First-principles data

Task: estimate the r²SCAN result for Au₃Cs₃Sb₂ (Cccm).
Answer: formation energy -0.6 eV/atom

Task: estimate the r2SCAN+rVV10 result for AsCrGa₂Te₃ (P3m1) (remark: the magnetic order is undecided).
Answer: largest local moment 3.16 Bohr magnetons, saturation magnetic polarisation Js 0.19 T and min(E_non-FM) − EFM 0.0 meV per magnetic atom

Q: What does r²SCAN give for GaSbY₄ (I4mm)?
A: The largest local moment is 0.17 Bohr magnetons, the saturation magnetic polarisation Js is 0.09 T, the absolute DOS spin polarization at EF is 15 % and the min(E_non-FM) − EFM is 5 meV per magnetic atom.

Task: estimate the r2SCAN+rVV10 result for F₆PbTh (P321).
Answer: mass per unit volume 8.12 g/cm3, E_compound − E_competing phases 1 meV per atom and energy of cohesion 5.61 eV/atom

Q: What does r²SCAN give for F₆MnRu (R3̄)?
A: The mass per unit volume is 4.32 g/cm3 and the energy of cohesion is 4.21 eV/atom.

Q: What does r2SCAN+rVV10 give for LiP₂Pd₄ (Cmmm)?
A: The formation energy is -0.6 eV/atom.

Task: estimate the r2SCAN+U result for Ba₄CoO₁₂Re₂ (R3̄m) (remark: the magnetic order is undecided).
Answer: net magnetic moment μ 0.2 Bohr magnetons per atom
Measurements on it find a saturation moment per atom of 0.08421 μB (powder, 1.8 K, SQUID saturation magnetization).

Q: What does r2SCAN linear response, Monte Carlo give for AsCoV (Pnma)?
A: The AFM transition temperature T_N from linear-response Jij is 595 K.

Q: What does r2SCAN+U give for Mn₂O₅S (I4₁/amd)?
A: The computed direct band gap is 3.28 eV.

Task: estimate the HSE06 result for HfHg₂I₆ (R3̄).
Answer: computed direct band gap 2.59 eV

Q: What does r²SCAN give for C16 RhZr₂?
A: The computed electronic band gap is 0.0 eV.
When it is measured, the band gap is 0 eV (a metal, no gap).

Q: What does r²SCAN give for EuO₄Sr₃ (Cmmm)?
A: The mass per unit volume is 5.87 g/cm3, the E_compound − E_competing phases is 17 meV per atom, the energy of cohesion is 5.34 eV/atom and the density of states at the Fermi level is 0.18 per eV per atom.

Q: What does r2SCAN+U give for AlCrO4 (Cmcm)?
A: The mass per unit volume is 3.69 g/cm3 and the E_compound − E_competing phases is 129 meV per atom.

Task: estimate the r2SCAN+rVV10 result for CsCdAuTe2 (Cmme).
Answer: volume 36 Å³/atom

Task: estimate the r2SCAN+rVV10 result for BiGdNa₂Te₄ (Cccm).
Answer: mass per unit volume 6.06 g/cm3 and energy of cohesion 3.46 eV/atom

Q: What does PBE give for FeKS₂ (C2/c)?
A: The volume is 25 Å³/atom.
Measurements on it find a volume of 24.80 Å³/atom (diffraction).

Task: estimate the r2SCAN+U result for Cs₂F₁₁V₂ (I4/mmm) (remark: the magnetic order is undecided).
Answer: net magnetic moment μ 0.1 Bohr magnetons per atom

Q: What does r²SCAN give for Mn4Nb2O13 (C2/m)?
A: The formation energy is -2.2 eV/atom.

Task: estimate the HSE06 result for Cu3TeS3Br (R3m).
Answer: computed electronic band gap 1.9 eV

Q: What does PBE give for PbSnS2 (R-3m)?
A: The net magnetic moment μ is 0.0 Bohr magnetons per atom.

Q: What does r²SCAN give for Mg₂N₃Nb (P1̄)?
A: The formation energy is -1.2 eV/atom.

Task: estimate the r2SCAN+U result for F₆NiPd₂ (P3̄1m).
Answer: computed electronic band gap 1.7 eV

Q: What does PBE give for Ta5Ga3 (I4/mcm)?
A: The formation energy is -0.2 eV/atom.
In experiments on it, the formation enthalpy is -226.4 kJ/mol (powder, direct synthesis calorimetry at 1373 K).

Task: estimate the PBEsol+DMFT at 1200 K with a fixed double counting result for Co₃MnN (Pm3̄m) (double counting: fixed, kelvin: 1200).
Answer: relative DMFT spectral weight of the magnetic ions at the poorer gap edge (taken as 0 for no gap or a gap set by a wide band) 0.0 %